Q: What does r2SCAN+D3(BJ) give for C₃H₃N₇S₃ in P1̄ (under an applied pressure of 4.5 GPa) (remark: doubtful)?
A: The effective mass of electrons is 0.80 mₑ.

Q: What does TASK give for TaNbWS₆ in Cm?
A: The calculated bandgap energy is 0.00 eV.

Task: estimate the HSEsol result for CrRu2MgZn in Pmmn.
Answer: DOS within ~0.4 eV of EF 0.307 states/eV per atom

Task: estimate the HSE12s result for Pd2CuAuZn in Cmcm.
Answer: volume per atom 14.7 A^3/atom

Q: What does PBEsol give for Na₃TeF in Pm3̄m?
A: The volume per atom is 20.3 A^3/atom.

Q: What does PET-MAD-S 1.6 (machine-learned potential) give for Pd3Se4 in C2/m (-1% uniaxial strain along [100])?
A: The volume per atom is 19.7 A^3/atom.

Task: estimate the PBEsol result for CrPt₆Sb in P4/mmm.
Answer: volume per atom 15.4 A^3/atom

Task: estimate the HSE06 result for In₃Al₃P₂As₄ in P3m1 ((0001) in-plane biaxial strain of +0.75%).
Answer: calculated Eg^dir 1.354 eV, hole effective mass (harmonic mean over directions) 0.225 mₑ, strain energy 1.264 meV atom⁻¹ and mean in-plane stress σ∥ (positive = tensile) 1.067 GPa

Measurements on unstrained ZrPtSi (Pnma) find a volume of 16.17 Å³/atom (295 K, diffraction).
Q: What does r²SCAN give for ZrPtSi in Pnma (under uniaxial strain of +3.6% in the [100] direction)?
A: The volume per atom is 16.6 A^3/atom.

Task: estimate the r²SCAN result for Ca2Se3 in P-1.
Answer: bulk modulus K 47 GPa

Q: What does PBEsol give for Co₂Pb₃ in P3̄m1?
A: The total magnetic moment per atom is 0.06 μ_B/atom.

Q: What does HSE06 give for delafossite CuAlO₂ in R3̄m ([11̄00] axis strained by +3%, remaining dimensions unchanged) (remark: doubtful: the result may have an error that comes from the set-up or the analysis)?
A: The tension-positive uniaxial stress is 7.910 GPa.